First-principles data

We ran optB88-vdW on Al4P3 [R-3m] (lattice parameters set to Sn4P3 values) (remark: doubtful) and found that its electronic density of states near the Fermi level (within about 0.2 eV) is 0.373 states/eV per atom.

We ran LDA on TaTi2PdSi4 [Pmmm] and found that its electronic density of states near the Fermi level (within about 0.2 eV) is 0.704 states/eV per atom.

When Co2P [Fm-3m] is calculated with PBEsol, the electronic density of states near the Fermi level (within about 0.2 eV) is 0.516 states/eV per atom, the Fermi-surface average of v_F is 4.943 10⁵ m/s, the VRH shear modulus G is 120.2 GPa, the E_Hill is 310.5 GPa, the elastic stiffness c11 is 469.6 GPa and the elastic stiffness c12 is 137.1 GPa.

We ran LDA on Cu2Fe2AsSb [P4mm] and found that its electronic density of states near the Fermi level (within about 0.2 eV) is 0.700 states/eV per atom, its spin polarization near the Fermi level is -16.87 % and its largest atomic spin magnetic moment is 2.156 μB.

When Co2Ge [P63/mmc] (at 6 GPa) is calculated with LDA, the electronic density of states near the Fermi level (within about 0.2 eV) is 1.081 states/eV per atom.

When L10 NiFe (P4/mmm starting geometry) is calculated with PW91, the electronic density of states near the Fermi level (within about 0.2 eV) is 0.634 states/eV per atom, the Fermi-surface average of v_F is 4.520 10⁵ m/s, the spin polarization near the Fermi level is -43.31 % and the largest atomic spin magnetic moment is 2.666 μB. As measured, NiFe (alloy, Fm-3m) has an ordered moment of 2.6 μB (for Fe, neutron diffuse scattering).

We ran PBEsol on Hf2TiCN2 [Imm2] and found that its electronic density of states near the Fermi level (within about 0.2 eV) is 0.312 states/eV per atom.

When a sheet of WTe2 (+4% uniaxial strain in its plane, at right angles to a shortest lattice vector) is calculated with PBEsol, the electronic density of states near the Fermi level (within about 0.2 eV) is 0.236 states/eV per atom.

We ran PBEsol on ZrAs [Fm-3m] and found that its electronic density of states near the Fermi level (within about 0.2 eV) is 0.491 states/eV per atom, its Fermi-surface average of v_F is 7.413 10⁵ m/s and its ΔE (vs. P63/mmc phase) is 68.74 meV/atom.

We ran PBEsol on AuCu2 [Fd-3m] and found that its electronic density of states near the Fermi level (within about 0.2 eV) is 0.332 states/eV per atom.

We ran MS2 on ReMoS3Se [P3m1] and found that its electronic density of states near the Fermi level (within about 0.2 eV) is 0.403 states/eV per atom.

We ran rev-vdW-DF2 on HfSi4CGe4 [R3m] (at 2.5 GPa) and found that its electronic density of states near the Fermi level (within about 0.2 eV) is 0.510 states/eV per atom.

When CaNi2Si2 [I4/mmm] is calculated with LDA, the electronic density of states near the Fermi level (within about 0.2 eV) is 0.578 states/eV per atom.

When Sn2C [I41/amd] is calculated with PBEsol, the electronic density of states near the Fermi level (within about 0.2 eV) is 0.319 states/eV per atom.

We ran r2SCAN+D3(BJ) on NiAs-type SnCu [P63/mmc] (at 9 GPa) and found that its electronic density of states near the Fermi level (within about 0.2 eV) is 0.284 states/eV per atom and its Fermi-surface average of v_F is 12.13 10⁵ m/s.

We ran PBE on Te [Pm-3m] (+1% biaxial strain parallel to (001)) and found that its electronic density of states near the Fermi level (within about 0.2 eV) is 0.583 states/eV per atom, its Fermi-surface average of v_F is 15.19 10⁵ m/s and its mean in-plane stress (negative in compression) is 1.056 GPa.